{"formula": "MgTa2N4", "sg": "No. 63", "case": "point defect B(i)", "xc": "r²SCAN", "remark": "may include the filling of a band", "binding energy Eb of one inserted B atom [eV]": 0.95}
{"formula": "Nb2Mn3Al", "sg": "P63/mmc", "case": "(11-22) surface", "xc": "r²SCAN", "WF [eV]": 4.07}
{"formula": "NbWB(001) slab", "sg": "No. 63", "xc": "r²SCAN", "WF [eV]": 3.84}
{"formula": "Ni2O3 (dinickel trioxide)", "sg": "No. 148", "xc": "r²SCAN", "formation energy per atom [eV atom⁻¹]": -1.09, "experiment": "Ni2O3 (phase not stated): formation enthalpy -489.5 kJ/mol, or -1.015 eV/atom"}
{"formula": "Zn15PtO16", "sg": "No. 8", "xc": "GGA-PBEsol", "shear modulus of elasticity [GPa]": 35, "E [GPa]": 98}
{"formula": "TiPtAl", "sg": "P63/mmc", "case": "no spin", "xc": "r²SCAN", "cell volume per atom [Å³ per atom]": 15.2}
{"formula": "perovskite praseodymium orthogallate", "xc": "HSE", "remark": "4f moments left out", "net magnetization [μB per atom]": 0.00}
{"formula": "K4CaF6", "sg": "No. 167", "xc": "r²SCAN", "formation energy per atom [eV atom⁻¹]": -3.26}
{"formula": "Ba(O2)2 (barium superoxide)", "sg": "No. 2", "case": "(10-1) surface", "xc": "r²SCAN", "γ_surf [J m-2]": 0.21}
{"formula": "CoTeO4", "sg": "No. 14", "case": "point defect Vac(O)^×", "xc": "r²SCAN", "vacancy-induced change in total magnetic moment [μ_B]": 0.00}
{"formula": "SrCu2GeS4", "sg": "No. 121", "xc": "r²SCAN+rVV10", "incompressibility [GPa]": 64}
{"formula": "Zn2V4O9", "sg": "No. 15", "xc": "r²SCAN+U+rVV10", "incompressibility [GPa]": 159}
{"formula": "Ti3Ge(101) slab", "sg": "No. 82", "xc": "DFT-LDA", "γ_surf [J m-2]": 2.21}
{"formula": "K2TeS3 (potassium trithiotellurite)", "sg": "No. 62", "xc": "r²SCAN+rVV10", "incompressibility [GPa]": 20}
{"formula": "Zr4CN3", "sg": "R-3m", "case": "(01-15) surface", "xc": "GGA-PBEsol", "γ_surf [J m-2]": 2.06}
{"formula": "NiSi2 (nickel disilicide)", "sg": "No. 225", "xc": "r²SCAN", "cell volume per atom [Å³ per atom]": 13.0, "experiment": "volume 13.17 Å³/atom (diffraction)"}